First-principles data

When rhombohedral K2Sn2O3 (space group R-3m) is calculated with SevenNet-0+D3(BJ) (machine-learned potential), the atomic volume is 21.1 A^3/atom. When K2Sn2O3 (R-3m) is measured, the volume is 21.28 Å³/atom (diffraction).

We ran DFT-PBE on a (11-20) slab of rhombohedral GeSiCSn (space group R3m) (5.7 Å thick film) and found that its ⟨dNN⟩ is 2.067 Å, its extent of the slab's atomic coordinates along the surface normal is 4.765 Å and its shortest interatomic distance is 1.782 Å.

When the (110) surface of In (space group Im-3m) (13.2 Å film) is calculated with DFT-PBEsol, the workfunction is 3.89 eV. In experiments on In (I4/mmm), the work function is 4.1 eV.

When a N_O center (site 5 of 6) in trigonal magnesium zinc oxide MgZn5O6 (space group P3m1) (dopant: N, 16.7%) is calculated with DFT-PBEsol (remark: doubtful), the total spin magnetic moment of the cell is 0.177 Bohr magnetons and the maximum spin magnetic moment on a single atom is 0.095 Bohr magnetons.

We ran DFT-PBE on the (11-20) surface of CdHgSeTe (space group R3m) (4.6 Å film) and found that its specific surface energy is 0.12 J/m².

When monoclinic scandium aluminum indium nitride Sc4AlInN6 (space group C2/m) is calculated with PET-OMAD-S+D3(BJ) (machine-learned potential), the aggregate shear-wave velocity VS is 5.210 km/s and the Debye temperature (elastic) is 779.8 K.

We ran DFT-PBE on a (001) slab of monoclinic SnGeO4 (space group P21/c) (10.3 Å thick film) and found that its specific surface energy is 1.21 J/m².

When a Sb_Si center (site 2 of 2) in orthorhombic cobalt nickel silicide CoNiSi2 (space group Pmn21) (ε_biaxial = -1.5%, strain plane (100) in the ordered-cell basis, Sb doping level 6.25%) is calculated with DFT (LDA), the near-Fermi-level density of states (DOS, window half-width ≈ 0.4 eV) is 0.322 states/eV per atom.

We ran DFT-PBEsol on trigonal Sn3Ge2Si (space group P3m1) and found that its lattice parameter a is 4.270 Å, its lattice parameter c is 10.66 Å, its density is 5.222 g cm⁻³, its ⟨dNN⟩ is 2.576 Å and its shortest distance between non-H atoms is 2.470 Å.

We ran AM05 on a Se_S center in trigonal S (space group P3121) (1 of 27 replaced) (remark: doubtful: it includes the strain energy of another functional's geometry) and found that its ΔE_sub is 0.18 eV.

When an isolated sheet of rhombohedral cadmium chloride CdCl2 (space group R-3m) (N = 5 layers) is calculated with r²SCAN+D3(BJ), the calculated energy band gap is 4.25 eV. In the lab, bulk CdCl2 (R-3m) shows a band gap of 6.4 eV (single crystal, near-normal-incidence reflectance).

When a (100) slab of BCT-ZnO (8.3 Å thick film) is calculated with PBE0@PBE, the calculated lowest direct bandgap is 3.694 eV. Measurements on bulk ZnO (P63mc) find a band gap of 3.37 eV (powder, 10 K, photoluminescence).